{"formula": "LuAlO3", "sg": "R3c", "xc": "GGA-PBEsol", "mean atomic volume [Å3/atom]": 10.1}
{"formula": "NaK3Te2O6", "sg": "P-3", "case": "-3.6% biaxial strain in (0001), no Poisson relaxation", "xc": "PBE+D3(BJ)", "reciprocal of the direction-averaged inverse hole effective mass [m0]": 2.002}
{"formula": "HfO2", "sg": "P4_2/nmc", "case": "at a pressure of 5 GPa", "measured": "HfO2 (phase not stated) at ambient pressure: smallest direct gap = 5.9 eV", "xc": "HSE06@PBE", "theoretical direct band gap [eV]": 6.560}
{"formula": "ordered Ta0.5Nb0.5N", "sg": "Pm", "xc": "PET-OMat-S (machine-learned potential)", "lowest ω_opt(Γ) (< 0 if imaginary) [1/cm]": 106.2}
{"formula": "Pb2CuB2O6", "sg": "R-3m", "case": "at 12 GPa", "xc": "PW91", "DOS within ~0.4 eV of E_F [states/eV per atom]": 0.202, "spin polarization P close to the Fermi level [%]": -82.34, "largest atomic spin magnetic moment [μ_B]": 0.661}
{"formula": "NbTa2Cs3O9", "sg": "P-3m1", "xc": "SevenNet-l3i5 (machine-learned potential)", "C44 [GPa]": 116.6}
{"formula": "NbTaAg2O6", "sg": "C2", "xc": "revPBE", "remark": "doubtful: it includes the strain energy of another functional's geometry", "formation energy per atom [eV/atom]": -1.84}
{"formula": "ZnMg2PAs", "sg": "P3m1", "xc": "DFT-LDA", "C33 [GPa]": 117.8, "C44 [GPa]": 34.87}
{"formula": "hexagonal Laves phase Fe2Nb", "case": "under biaxial strain of +1% in the (0001) plane", "xc": "PET-OMat-S (machine-learned potential)", "mean atomic volume [Å3/atom]": 13.3}
{"formula": "Heusler InAg2Li", "sg": "Fm-3m", "measured": "volume = 17.72 Å³/atom (diffraction)", "xc": "CHGNet 0.3.0 (machine-learned potential)", "mean atomic volume [Å3/atom]": 18.4}
{"formula": "MnPbCl6", "sg": "Pmma", "xc": "DFT-LDA", "largest atomic spin magnetic moment [μ_B]": 3.604}
{"formula": "ordered PtGe0.5Si0.5", "sg": "Pmn2_1", "case": "at a pressure of 10 GPa", "xc": "MACE-MPA-0 (machine-learned potential)", "mean atomic volume [Å3/atom]": 15.2}
{"formula": "NiRhCo2P2", "sg": "P-62m", "xc": "r²SCAN", "largest atomic spin magnetic moment [μ_B]": 0.929}
{"formula": "ZrO2", "sg": "Pca2_1", "case": "[100] axis strained uniaxially by -2.4%", "measured": "unstrained ZrO2 (Pca21): volume = 11.28 Å³/atom (diffraction)", "xc": "MACE-MPA-0 (machine-learned potential)", "mean atomic volume [Å3/atom]": 11.7}
{"formula": "ZrTi3O8", "sg": "Cmmm", "xc": "GGA-PBE", "mean atomic volume [Å3/atom]": 11.3}
{"formula": "PbSnSr2O6", "sg": "I4/m", "xc": "GGA-PBEsol", "remark": "doubtful", "reciprocal of the direction-averaged inverse hole effective mass [m0]": 2.453}
{"formula": "ordered Mg0.5Zn0.5Se", "sg": "R-3m", "case": "+2% strain along [0001], no Poisson relaxation", "xc": "GGA-PBE", "remark": "doubtful: the gap is so narrow that the bands may be inverted", "reciprocal of the direction-averaged inverse hole effective mass [m0]": 0.592}
{"formula": "ZnMnAsF", "sg": "P3m1", "case": "at a pressure of 6 GPa", "xc": "DFT-LDA", "mean atomic volume [Å3/atom]": 17.0}
{"formula": "Ti2HfBa3O9", "sg": "Pmm2", "case": "under biaxial strain of +2.4% in the (100) plane", "xc": "GGA-PBE", "lattice parameter a [Å]": 4.027, "lattice constant b [Å]": 12.42, "lattice constant c [Å]": 4.283, "density ρ [g/cc]": 6.434, "average nearest-neighbour interatomic distance [Å]": 2.132, "shortest Ba–X distance (X in the first shell) [Å]": 2.820}
{"formula": "LuCs3Br6", "sg": "Fm-3m", "xc": "GGA-PBEsol", "density ρ [g/cc]": 3.975, "average nearest-neighbour interatomic distance [Å]": 3.086, "lattice parameter a [Å]": 12.07, "average Lu-site bond length (6 nearest neighbors) [Å]": 2.711}
{"formula": "W2Se3O", "case": "sheet", "xc": "GGA-PBEsol", "lowest ω_opt(Γ) (< 0 if imaginary) [1/cm]": 113.2}
{"formula": "fergusonite YNbO4", "sg": "C2/c", "measured": "volume = 12.36 Å³/atom (diffraction)", "xc": "GGA-PBE", "mean atomic volume [Å3/atom]": 12.6}
{"formula": "W4PBr", "sg": "P4mm", "xc": "GGA-PBE", "DOS within ~0.2 eV of E_F [states/eV per atom]": 0.664}
{"formula": "In2O2Te", "sg": "I4/mmm", "xc": "GGA-PBE", "DOS within ~0.2 eV of E_F [states/eV per atom]": 0.214}
{"formula": "SnSi5Ge6", "sg": "Pm", "case": "[100] axis strained uniaxially by +0.8%", "xc": "r²SCAN", "remark": "doubtful: the k-points may have missed a band edge, or a crossing of bands", "average electron effective mass [m0]": 0.37}
{"formula": "AlInCu2O4", "sg": "P-3m1", "xc": "GW (G0W0 from PBEsol)", "theoretical electronic band gap [eV]": 1.87}
{"formula": "NbHf3", "sg": "Pmm2", "case": "lattice fixed to that of Hf3Zr", "xc": "r²SCAN", "DOS within ~0.2 eV of E_F [states/eV per atom]": 1.137, "avg. Fermi velocity v_F [10⁵ m/s]": 3.039}
{"formula": "LaTiO2S", "sg": "P4/mmm", "xc": "AM05", "DOS within ~0.2 eV of E_F [states/eV per atom]": 0.375}
{"formula": "MnRuPtNi5", "sg": "Immm", "xc": "PET-OMat-S (machine-learned potential)", "lowest ω_opt(Γ) (< 0 if imaginary) [1/cm]": 91.88}
{"formula": "Al3InPAs3", "sg": "Cm", "xc": "GGA-PBEsol", "formation energy per atom [eV/atom]": -0.40}
{"formula": "SiGe", "sg": "Pmma", "case": "-1.2% biaxial strain in the (100) plane", "xc": "Tersoff (force field)", "total energy per atom referenced to zero strain [meV atom⁻¹]": 3.649, "mean in-plane stress (negative in compression) [GPa]": -2.330}
{"formula": "wurtzite BP", "measured": "BP (F-43m): volume = 11.68 Å³/atom (diffraction)", "xc": "SevenNet-l3i5 (machine-learned potential)", "mean atomic volume [Å3/atom]": 11.8}